HSE06 gives the (100) Y5CS5 surface [C2/m] (film 11.5 angstroms in thickness) a work function Φ of 3.14 eV.
HSE06 gives AgTaSe2S [Cmc21] a calculated band-gap energy of 0.61 eV.
HSE06 gives cadmium incorporated on the gold sublattice (site 5 of 6) in LaAu10Ag2 [P-1] (1-in-20 replacement) a DOS within ~0.4 eV of EF of 0.271 states/eV per atom.
When FeSi4P4 (P1) is measured, the band gap is 1.18 eV (powder, diffuse reflectance). HSE12 gives FeSi4P4 [P1] a calculated band-gap energy of 2.04 eV.
r²SCAN+D3(BJ) predicts that the (100) Au3InSb2 surface [I4/mmm] (film 7.9 angstroms in thickness) has a work function Φ of 4.69 eV.
mBEEF predicts that a neutral gallium vacancy in Zr2GaN [P6_3/mmc] (supercell size: 32 atoms) has a DOS within ~0.4 eV of EF of 0.405 states/eV per atom.
PBEsol predicts that the (001) surface of VTaO4 [P21/c] (5.0 Å film) has a net magnetization of 0.33 μ_B/atom.
HSE06+D3(BJ) predicts that a neutral sulfur vacancy in ordered GaSe0.75S0.25 [Pmn2_1] (vs. pure elements, 32 atoms/cell) (remark: doubtful: it includes the strain energy of another functional's geometry) has an energy of formation of 3.79 eV.
LDA gives the (101) Ca4PdAg surface [P4/mcc] (film 9.5 angstroms in thickness) a calculated band-gap energy of 0.00 eV.
HSE06 gives silver incorporated on the indium sublattice (site 1 of 4) in CaY2In9 [P4/mmm] (1-in-18 replacement) a substitutional energy of 0.09 eV.
PBEsol predicts that the (11-20) surface of Zr3C2 [R-3m] (8.3 Å film) has a surface energy per unit area of 2.72 J m-2.
HSEsol gives double perovskite Ca2ScOsO6 (remark: not the ground state) a calculated largest eigenvalue gap in the neighborhood of the Fermi level of 1.645 eV, a calculated highest occupied to lowest unoccupied eigenvalue gap of 1.645 eV and a maximum spin magnetic moment on a single atom of 1.643 Bohr magnetons.
r²SCAN+rVV10 gives a neutral cobalt vacancy (site 2 of 3) in La2Co3RuGe4 [P-4m2] (supercell size: 30 atoms) (remark: doubtful) a net μ_spin per cell of 3.287 Bohr magnetons.
r2SCAN gives Pd6Ag5Bi [Cmmm] an E_f of -0.13 eV/atom.
r2SCAN predicts that a neutral magnesium vacancy in MgFe3C [Pm-3m] (supercell size: 35 atoms) has a DOS within ~0.4 eV of EF of 0.753 states/eV per atom, an electron spin polarization in an energy window around EF of -55.41 %, a net μ_spin per cell of 50.7 Bohr magnetons and a maximum spin magnetic moment on a single atom of 2.662 Bohr magnetons.
PBEsol predicts that BaSrLa2Cu2S6 [Amm2] has a calculated band-gap energy of 1.27 eV.